cubic ordered Cd$_{0.75}$Zn$_{0.25}$Se [#215]
functional: CHGNet 0.3.0 (machine-learned potential)
VRH shear modulus G: 5.08 GPa
E$_{VRH}$: 14.72 GPa
elastic constant C$_{11}$: 54.14 GPa
elastic constant C$_{12}$: 44.10 GPa
elastic constant C$_{44}$: 5.13 GPa
Poisson's ratio (Voigt–Reuss–Hill average): 0.448

rhombohedral ordered CoGe$_{0.25}$Si$_{0.75}$ [#146]
functional: GGA-PBEsol
atomic volume: 10.9 A^3/atom

tetragonal HgIn$_{2}$S$_{4}$ [#111]
functional: HSEsol
calculated direct band gap: 1.825 eV
lab value: HgIn2S4 (Fd-3m): smallest direct gap = 1.75 eV (optical reflection)

rhombohedral ordered Na$_{0.5}$K$_{0.5}$TaO$_{3}$ [#146], 2 GPa
functional: GGA-PBEsol
CBM effective mass: 0.42 m_e

Mg2CdSnO4 [Pm], at 2 GPa
functional: rev-vdW-DF2
CBM effective mass: 0.65 m_e

TiTaO4 [I41md]
functional: r²SCAN
atomic volume: 11.4 A^3/atom

trigonal ordered GaP$_{0.5}$As$_{0.5}$ [#156], biaxially strained by +0.8% in the (0001) plane
functional: GGA-PBEsol
strain-induced change in total energy: 1.360 meV per atom
mean in-plane stress (negative in compression): 1.418 GPa

rhombohedral AlGa$_{6}$Sb$_{7}$ [#146]
functional: SevenNet-l3i5 (machine-learned potential)
frequency of the lowest Γ-point optical mode (negative values denote imaginary frequencies): 52.22 cm-1

orthorhombic Hf$_{2}$O$_{6}$Zr [#21]
functional: MACE-MPA-0 (machine-learned potential)
atomic volume: 25.5 A^3/atom

rhombohedral BGe$_{2}$V [#160]
functional: GGA-PBEsol
calculated bandgap: 0.00 eV

rhombohedral C$_{5}$Hf$_{2}$MoNb$_{2}$ [#166]
functional: AM05
remark: doubtful: it includes the strain energy of another functional's geometry
formation energy: -0.61 eV/atom

tetragonal GeO$_{4}$Zr [#119], under biaxial strain of +3% in the (110) plane, other dimensions fixed
functional: SevenNet-0 (machine-learned potential)
strain-induced change in total energy: 24.64 meV per atom
mean in-plane stress (negative in compression): 9.559 GPa

hexagonal InP [#194]
functional: r²SCAN
theoretical density: 5.744 g/cc
mean nearest-neighbour (NN) spacing: 2.763 Å
lattice parameter a: 3.858 Å
c-axis lattice parameter: 6.540 Å
minimum distance from In to any other atom: 2.763 Å
lab value: InP (F-43m): density = 4.79 g/cm³ (theoretical density)

orthorhombic NbSe$_{4}$Y [#36], 1.5 GPa
functional: PET-OMat-S (machine-learned potential)
atomic volume: 24.7 A^3/atom

TaHf2NbGe4 [Pmmm], +2.4% biaxial strain in the (001) plane
functional: GGA-PBE
calculated bandgap: 0.00 eV

Li2O [Fm-3m], -1% biaxial strain in the (111) plane
functional: HSE06@PBE
calculated direct band gap: 7.265 eV

trigonal BP$_{2}$Sb [#156]
functional: DFT-LDA
formation energy: 0.22 eV/atom

ZnCd3O4 [P-43m], +0.5% biaxial strain in the (111) plane
functional: DFT-LDA
atomic volume: 14.6 A^3/atom

rhombohedral As$_{3}$BiMg$_{6}$ [#166], biaxially strained by +0.75% in the (0001) plane
functional: GGA-PBEsol
strain perpendicular to the (0001) plane: -1.023 %

fcc Ni, without spin polarization
functional: PW91
remark: doubtful: it includes the strain energy of another functional's geometry
energy with respect to the ferromagnetically initialized state: 56.61 meV per Ni atom

TaCd3 [Pm-3m]
functional: r²SCAN
atomic volume: 19.4 A^3/atom

α-CaAlF5 [C2/c], +3% shear strain between [001] and [010]
functional: GGA-PBE
mean nearest-neighbour (NN) spacing: 1.874 Å
minimum first-shell distance around Al: 1.777 Å
maximum first-shell bond length around aluminum: 1.907 Å

orthorhombic MoS$_{8}$Sn$_{2}$Ta [#25]
functional: r2SCAN+D3(BJ)
mean density of states in a window of roughly ±0.4 eV centred on E$_{F}$: 0.324 states/eV per atom

trigonal Co$_{2}$Fe [#164]
functional: GGA-PBEsol
mean Fermi velocity ⟨v$_{F}$⟩: 2.898 10⁵ m/s
spin polarisation near the Fermi level: -48.68 %
max. atomic spin moment m$_{s}$: 2.301 μ_B
direction-averaged ω$_{p}$: 6.018 eV
in-plane Drude plasma frequency: 6.130 eV
free-carrier plasma energy in the c direction: 5.788 eV